First-principles data

Compound, Space group, System, Method, Computed direct gap Eg^dir [eV], expt.
ZnCr2O4, Fd-3m, on the r2SCAN+U structure, CAM-B3LYP, 8.05, -
Al2Fe3Si3O12 garnet, -, -, r2SCAN0, 5.25, -
chalcopyrite AgAlSe2, I-42d, -, PBE0, 2.95, band gap 2.55 eV
rhombohedral V2Ba3O8, "R-3m, No. 166", -, B3LYP, 5.84, "band gap 3.8 eV (powder, diffuse reflectance)"
tetragonal Zn3As2, "P4_2/nmc, No. 137", -, r2SCAN+D3, 0.23, Zn3As2 (I41/acd): band gap 1.0 eV
rutile NiF2, "P4_2/mnm, No. 136", -, r2SCANh, 5.09, band gap 9.0 eV
tetragonal MoCdTeO6, "P-42_1m, No. 113", on the r2SCAN+rVV10 structure, r2SCAN0, 5.36, band gap 3.59 eV (tetragonal)
orthorhombic InLiS2, -, on the r2SCAN structure, G0W0 from PBE, 3.63, band gap 3.59 eV (298 K)